OFR2 predicts that Hf₆PtAl₂ (P6̄2m, no. 189) (under 8 GPa pressure) has a volume of 19 Å³/atom.

DFT-LDA predicts that TiZr₂Zn₃ (P4/mmm, no. 123) has a volume of 16 Å³/atom.

vdW-DF3-opt1 predicts that LiBiCl₆ (P312, no. 149) has a volume of 24 Å³/atom.

HSE gives ordered ZnSn₀.₇₅Ge₀.₂₅N₂ (P1, no. 1) (under 10 GPa pressure) a volume of 12 Å³/atom.

MACE-MPA-0 (machine-learned potential) gives LuNbAl₄ (F4̄3m, no. 216) a volume of 17 Å³/atom.

GGA-PBEsol predicts that NbCo₃Si₄ (R3, no. 146) has a volume of 12 Å³/atom.

In experiments on SiH3I (P21/c) at ambient pressure, the volume is 19.59 Å³/atom (diffraction). HSE06+D3 predicts that SiH3I (Pmn21) (at 3 GPa) has a volume of 16 Å³/atom.

HSE predicts that Sc₂HfIr₂ (P3̄m1, no. 164) has a volume of 20 Å³/atom.

r2SCAN+D3(BJ) predicts that ordered Lu₂Si₀.₅Ge₁.₅O₇ (R3̄m, no. 166) has a volume of 10 Å³/atom.

SevenNet-l3i5 (machine-learned potential) predicts that BiAlPAs (R3m) has a volume of 29 Å³/atom.

HSE06+D3 gives ε-indium monoselenide (P6̄m2, no. 187) a volume of 30 Å³/atom.

GGA-PBEsol predicts that VNi (P4/mmm, no. 123) has a volume of 11 Å³/atom.